Simulation summary

HISS run on Cd4Se3Te [No. 166] finished: computed electronic band gap = 0.00 eV
DD-PBE0 run on CsYIn2I6 [R3] finished: computed electronic band gap = 3.64 eV
PBE0-1/3 run on ilmenite-type NaNbO3 [No. 148] finished: computed electronic band gap = 7.23 eV; vs lab value: NaNbO3 (perovskite, Pbcm): band gap 3.3 eV
DFT-r2SCAN run on Al4SiC4 [No. 186], ε_biax = +1.5% in the (0001) plane finished: computed electronic band gap = 1.49 eV; vs lab value: unstrained Al4SiC4 (hexagonal wurtzite-type Al4SiC4, P63mc): band gap 2.5 eV (phase modulated spectroscopic ellipsometry)
evGW@r2SCAN run on LaTlSSe [No. 160] finished: computed electronic band gap = 3.07 eV
DD-r2SCANH run on HfZrO4 [No. 119], under 10 GPa finished: computed electronic band gap = 6.74 eV
DFT-HSE06 run on BaLu3 [No. 123] finished: computed electronic band gap = 0.00 eV
DFT-HSE06 run on Mg2RhAl2In [C2/m] finished: computed electronic band gap = 0.00 eV
PBEsol+DMFT run on Ta2ZrMoC4 [No. 47] finished: computed electronic band gap = 0.00 eV
PBEsol+DMFT run on LaMn2Ge2N [Cmmm], +2% biaxial strain in the (001) plane finished: computed electronic band gap = 0.00 eV
DFT-r2SCAN run on CaCo2SiSb [I4mm], +1.2% biaxial strain in the (001) plane finished: computed electronic band gap = 0.00 eV
HSE06+D3 run on HOF [No. 19], under 2 GPa finished: computed electronic band gap = 6.44 eV
DFT-HSE06 run on RbGeAs [P3m1], on the lattice of KGeAs finished: computed electronic band gap = 0.54 eV
LC-ωPBE run on LuScSe2O6F2 [No. 6] finished: computed electronic band gap = 10.94 eV
EV93 run on WMo3SSe7 [No. 156], under 3 GPa finished: computed electronic band gap = 0.64 eV
HSE12s+SOC run on Zr2Cu2Ag2InAl [P-4m2] finished: computed electronic band gap = 0.00 eV
evGW0@r2SCAN run on InAl3As4 [No. 121] finished: computed electronic band gap = 2.16 eV
DFT-HSE06 run on Ba2AlGa3Te8 [No. 111] finished: computed electronic band gap = 1.52 eV
optB88-vdW run on Mo2InC [No. 160] finished: computed electronic band gap = 0.00 eV
PBE0 run on zinc blende CdS finished: computed electronic band gap = 2.78 eV; vs lab value: band gap 2.42 eV (sphalerite, 298 K)
rVV10 run on ZrTi2SnS8 [No. 10], ε_biax = +0.75% in the (001) plane finished: computed electronic band gap = 0.00 eV
GW (G₀W₀@r2SCAN) run on Ca2CO4 [Pnma] finished: computed electronic band gap = 6.14 eV
DFT-HSE06 run on GaSb-I finished: computed electronic band gap = 0.68 eV; vs lab value: band gap 0.81 eV (zincblende, 4 K)
DFT-HSE06 run on MoO3-II [No. 11], ε_biax = +1.5% in the (001) plane finished: computed electronic band gap = 3.52 eV; vs lab value: unstrained MoO3 (Pnma): optical gap 3.05 eV (direct edge, optical spectra)